1. ordered Ta1.5Nb0.5O5 [Pm], biaxially strained by +1.6% in the (001) plane, cell otherwise fixed: DFT (LDA) electron band mass 0.62 m0
2. ordered In0.5Al0.5N [R3m]: WC average volume per atom 13 Å³ per atom
3. body-centered cubic Rb: DFT-PBEsol density of states within about 0.2 eV of the Fermi energy 0.891 states/eV per atom, mean Fermi speed 7.337 10⁵ m/s
4. CaSrZrSnO6 [P4/mmm]: DFT-PBEsol electron band mass 0.37 m0
5. LuFe6GaGe5 [P-6m2]: DFT-PBE magnetization M 0.0 Bohr magnetons per atom
6. CoNiSi4 [R-3m], -2% (0001) biaxial strain: PET-OMat-S (machine-learned potential) strain energy Es 7.714 meV per atom, average in-plane normal stress (+ tensile, − compressive) -4.825 GPa
7. LiScV2O7 [C2]: DFT (r2SCAN) max. atomic spin moment ms 0.000 μ_B
8. LiLaSn2O6 [Pmm2]: MACE-MPA-0 (machine-learned potential) (remark: without LO-TO splitting) top zone-centre optical mode 723 cm⁻¹
9. Ta2Nb2VMoN6 [P-6], +2% uniaxial strain along [0001]: DFT (r2SCAN) cell parameter a 5.135 Å, cell parameter along the c axis 5.844 Å, mass per unit volume 9.689 g/cm^3, mean nearest-neighbour (NN) spacing 2.059 Å, min. Nb–1NN distance 2.160 Å, longest center-to-vertex distance in the Nb coordination polyhedron 2.179 Å
10. ordered Cd0.5Hg0.5S [P3m1], +1% [0001] uniaxial strain: DFT (r2SCAN) calculated lowest direct bandgap 0.431 eV
11. Ti4SeTe7 [P3m1]: rev-vdW-DF2 E_form -0.7 eV/atom
12. MgO [Fm-3m], -2.4% biaxial strain in the (111) plane: rigid-ion Morse (force field) strain energy Es 12.54 meV per atom, average in-plane normal stress (+ tensile, − compressive) -9.143 GPa
13. AgBiO2 [P6_3/mmc]: DFT-PBE (remark: doubtful: it includes the strain energy of another functional's geometry) ΔE (vs. P4mm phase) -179.2 meV per atom
14. tetragonal BaTiO3 [P4mm], +1.5% biaxial strain in the (100) plane, other dimensions held: rigid-ion Morse (force field) (remark: doubtful) strain energy Es 6.112 meV per atom, average in-plane normal stress (+ tensile, − compressive) 4.888 GPa
15. HfSi3CGe3 [Pmm2], biaxially strained by -3% in the (100) plane, cell otherwise fixed: DFT-PBEsol strain energy Es 24.86 meV per atom, average in-plane normal stress (+ tensile, − compressive) -7.237 GPa
16. ordered HgSe0.5Te0.5 [C2/m], using the Pb2SeTe cell parameters: DFT (LDA) density of states within about 0.2 eV of the Fermi energy 0.320 states/eV per atom
17. LaOH [Fddd]: MACE-MPA-0 (machine-learned potential) average volume per atom 17 Å³ per atom
18. Hf3Al3C5 [P6_3/mmc]: CHGNet 0.3.0 (machine-learned potential) average volume per atom 12 Å³ per atom
19. VRh3 [Pm-3m]: DFT-PBEsol calculated E_gap 0.0 eV
20. ZrN [P6_3/mmc], -0.5% (11-20) biaxial strain: DFT (r2SCAN) average volume per atom 12 Å³ per atom; vs observed: unstrained ZrN (Fm-3m): volume = 11.99 Å³/atom (diffraction)
21. Cd2Ga2O5 [P-3m1], at 6 GPa: DFT (LDA) lowest q = 0 optical phonon frequency ν_opt (minus sign if imaginary) 62.74 cm⁻¹
22. AgPdAl2 [Fm-3m]: revPBE average volume per atom 16 Å³ per atom
23. V6O7F5 [Amm2], Amm2 ordering, 43% unlike pairs: DFT-PBEsol mass per unit volume 4.505 g/cm^3, mean nearest-neighbour (NN) spacing 1.909 Å, cell parameter a 8.914 Å, cell parameter along the b axis 6.442 Å, cell parameter along the c axis 6.580 Å
24. Zn6GaAl3O12 [Cm]: SevenNet-l3i5 (machine-learned potential) (remark: without LO-TO splitting) top zone-centre optical mode 735 cm⁻¹
25. TaSnS4 [P2/m]: PBE+D3(BJ) density of states within about 0.2 eV of the Fermi energy 0.410 states/eV per atom
26. ZnSiN2 [R-3m]: MACE-MPA-0 (machine-learned potential) (remark: without LO-TO splitting) top zone-centre optical mode 665 cm⁻¹
27. ordered Cd0.5Zn0.5Se [R3m]: vdW-DF-cx calculated E_gap 0.8 eV; vs observed: Cd0.5Zn0.5Se (alloy, F-43m): band gap = 2.1 eV (experimental value quoted from Adachi's 2009 compilation)
28. w-BAs, +1.2% (0001) biaxial strain: DFT-PBEsol lowest q = 0 optical phonon frequency ν_opt (minus sign if imaginary) 129.5 cm⁻¹, ⟨ε∞⟩ 9.789
29. YCo4Ni [P-6m2], sheared by +2.25% between the [11-20] and [0001] axes: DFT-PBE mean nearest-neighbour (NN) spacing 2.481 Å, min. Y–1NN distance 2.828 Å, longest center-to-vertex distance in the Y coordination polyhedron 3.184 Å
30. Mg3PSb [P3m1], pressurized to 2 GPa: PET-MAD-S 1.6+D3(BJ) (machine-learned potential) average volume per atom 21 Å³ per atom
31. NbTaSi2 [Pmm2], -2% uniaxial strain along [001]: DFT-PBEsol cell parameter a 3.260 Å, cell parameter along the b axis 3.993 Å, cell parameter along the c axis 4.760 Å, mass per unit volume 8.846 g/cm^3, mean nearest-neighbour (NN) spacing 2.646 Å, min. Ta–1NN distance 2.645 Å
32. Cd2ZnTe3 [P-3m1]: SevenNet-0 (machine-learned potential) average volume per atom 27 Å³ per atom